First-principles data

We ran DFT (PBE) on trigonal ordered Sc₀.₅In₀.₂₅Al₀.₂₅N (space group P3m1, No. 156) and found that its ΔH_f is -1.1 eV per atom.

We ran optB86b-vdW on monoclinic ordered Sn₀.₅Ge₀.₅ (space group C2/m, No. 12) (+2.25% biaxial strain parallel to (001)) and found that its theoretical bandgap is 0.0 eV.

We ran CHGNet 0.3.0+D3(BJ) (machine-learned potential) on rhombohedral ordered In₀.₇₅Al₀.₂₅As (space group R3m, No. 160) (+1.5% biaxial strain parallel to (0001)) and found that its V/N is 27 Å³/atom.

We ran rVV10 on a freestanding sheet of ordered Hf₀.₅Zr₀.₂₅Ti₀.₂₅S₂ and found that its hole effective mass (harmonic mean over directions) is 0.238 mₑ.

We ran PBE+D3(BJ) on 3C-silicon carbide (space group F4̄3m, No. 216) (-1% [001] uniaxial strain) (remark: without LO-TO splitting) and found that its ω_max(Γ) is 800 cm^-1. Experiment gives unstrained SiC (3C (zinc blende), F-43m) a highest zone-centre phonon of 797.5 cm⁻¹ (292 K, FTIR reflectance).

When tetragonal ordered Ba₀.₅Sr₀.₅ZrO₃ (space group P4/mmm, No. 123) (+1.6% [001] uniaxial strain) is calculated with DFT (PBEsol), the theoretical minimum vertical band gap is 3.207 eV.

When tetragonal YGa₂InN₄ (space group I4̄m2, No. 119) is calculated with DFT-LDA (remark: doubtful: the gap is so narrow that the bands may be crossed or inverted), the theoretical minimum vertical band gap is 0.201 eV.

When monoclinic ordered Ge₀.₅Si₀.₅O₂ (space group P2₁, No. 4) (-3% [100] uniaxial strain) is calculated with SevenNet-l3i5 (machine-learned potential), the V/N is 15 Å³/atom.

When Ta2O5 (space group Cmmm) (-1% biaxial strain in the (010) plane) is calculated with DFT-LDA, the hole effective mass (harmonic mean over directions) is 2.041 mₑ, the total energy per atom referenced to zero strain is 5.014 meV per atom and the direction-averaged in-plane stress σ_ip (positive for tension) is -5.635 GPa.

We ran GFN1-xTB (tight binding) on hexagonal ordered W₀.₅Mo₀.₅S₂ (space group P6̄m2, No. 187) (+1% biaxial strain parallel to (0001)) (remark: doubtful: it relaxed to a cell whose proportions differ from the given one's by over 8%) and found that its total energy per atom referenced to zero strain is 2.252 meV per atom and its direction-averaged in-plane stress σ_ip (positive for tension) is 2.059 GPa.

When monoclinic PdNiGeSi (space group Pm, No. 6) is calculated with DFT (PBEsol) (remark: without LO-TO splitting), the ω_max(Γ) is 378 cm^-1.

When a sheet of SnBiSbTe4 (-3% biaxial strain in its plane) is calculated with PW91, the ionization potential (IP) is 4.8 eV.

We ran DFT (r2SCAN) on tetragonal RuWO₅ (space group P4/mmm, No. 123) and found that its D(E) averaged from about 0.4 eV below to about 0.4 eV above E_F is 0.352 states/eV per atom, its degree of spin polarisation around E_F is 23.44 % and its largest single-site spin moment (m_max) is 1.044 μ_B.

When rhombohedral CaCNSb (space group R3m, No. 160) is calculated with PBE0@PBE, the theoretical minimum vertical band gap is 2.033 eV.

When tetragonal RuIr₂Si₆ (space group I4/mmm, No. 139) is calculated with RPBE, the D(E) averaged from about 0.2 eV below to about 0.2 eV above E_F is 0.451 states/eV per atom.

When cubic Fe₂Ni (space group Fd3̄m, No. 227) is calculated with DFT (PBEsol), the V/N is 11 Å³/atom.

When VSn4S9Se (space group P3m1) is calculated with PBE+D3(BJ), the net magnetic moment μ is 0.1 μB/atom.

When orthorhombic AlB₃N₄ (space group Pmm2, No. 25) is calculated with GFN1-xTB (tight binding) (remark: doubtful: it relaxed to a cell whose proportions differ from the given one's by over 8%), the hole effective mass (harmonic mean over directions) is 1.355 mₑ.

When Eu2MnGa8 (space group P4/mmm) is calculated with PBE+U, the cell parameter a is 4.426 Å and the c lattice constant is 11.44 Å.

We ran DFT (PBE) on tetragonal RbCdScN₂ (space group P4̄m2, No. 115) and found that its bulk modulus K is 45 GPa.

When hcp niobium is calculated with ADP (force field) (remark: doubtful: it relaxed to a cell whose proportions differ from the given one's by over 8%), the frequency of the lowest Γ-point optical mode (negative values denote imaginary frequencies) is 16.39 cm^-1.

We ran DFT-LDA on a sheet of MoReS4 (-0.8% biaxial strain in its plane) and found that its D(E) averaged from about 0.2 eV below to about 0.2 eV above E_F is 0.466 states/eV per atom, its total energy per atom referenced to zero strain is 1.405 meV per atom and its average in-plane stress σ_2D (+ tensile, − compressive) is -1.061 N/m.

When rock-salt ZnS (space group Fm-3m) is calculated with MACE-MPA-0+D3(BJ) (machine-learned potential), the energy difference ΔE with respect to the P3m1 phase is 237.1 meV per atom.

We ran DFT (PBEsol) on tetragonal KMgYN₂ (space group P4̄m2, No. 115) (at 2 gigapascals) and found that its hole effective mass (harmonic mean over directions) is 2.496 mₑ.